DFT results

- LiGdBi (space group Pnma): the Hubbard-I limit (on PBEsol, with multiplets scaled to measurement) f-ion oxidation state (Hubbard-I) 3, energy cost of promoting an electron from the occupied bands into the f states within Hubbard-I 3.6 eV
- CaEuNH (space group R-3m): the Hubbard-I limit (on PBEsol, with multiplets scaled to measurement) f-ion oxidation state (Hubbard-I) 2
- GdRh2GeSi (space group I4mm): the Hubbard-I limit (on PBEsol, with multiplets scaled to measurement) f-ion oxidation state (Hubbard-I) 3, energy cost of promoting an electron from the occupied bands into the f states within Hubbard-I 4.7 eV
- LiDyTe2 (space group P2/m): the Hubbard-I limit (on PBEsol, with multiplets scaled to measurement) f-ion oxidation state (Hubbard-I) 3, energy cost of promoting an electron from the occupied bands into the f states within Hubbard-I 2.7 eV
- ThUSb2As2 (space group I4/mmm): the Hubbard-I limit (on PBEsol, with multiplets scaled as the lanthanides' are) f-ion oxidation state (Hubbard-I) 4, energy cost of promoting an electron from the occupied bands into the f states within Hubbard-I 0.2 eV
- CeNi5As3 (space group Cmcm): the Hubbard-I limit (on PBEsol, with multiplets scaled to measurement) f-ion oxidation state (Hubbard-I) 3, energy cost of promoting an electron from the occupied bands into the f states within Hubbard-I 3.5 eV
- EuNiIr (space group Imma): the Hubbard-I limit (on PBEsol, with multiplets scaled to measurement) f-ion oxidation state (Hubbard-I) 3, energy cost of promoting an electron from the occupied bands into the f states within Hubbard-I 0.2 eV
- Yb2InGe2 (space group P4/mbm): the Hubbard-I limit (on PBEsol, with multiplets scaled to measurement) f-ion oxidation state (Hubbard-I) 3, energy cost of promoting an electron from the occupied bands into the f states within Hubbard-I 0.0 eV
- Sm3Lu3MoTe2 (space group P-62m): the Hubbard-I limit (on PBEsol, with multiplets scaled to measurement) f-ion oxidation state (Hubbard-I) 3, energy cost of promoting an electron from the occupied bands into the f states within Hubbard-I 0.6 eV
- YbHf2Ta3Ge3 (space group I4/mmm): the Hubbard-I limit (on PBEsol, with multiplets scaled to measurement) f-ion oxidation state (Hubbard-I) 3, energy cost of promoting an electron from the occupied bands into the f states within Hubbard-I 0.3 eV
- Li7Pr2C (space group P2/m): the Hubbard-I limit (on PBEsol, with multiplets scaled to measurement) f-ion oxidation state (Hubbard-I) 3, energy cost of promoting an electron from the occupied bands into the f states within Hubbard-I 2.7 eV
- Eu3PI3 (space group Cc): the Hubbard-I limit (on PBEsol, with multiplets scaled to measurement) f-ion oxidation state (Hubbard-I) 2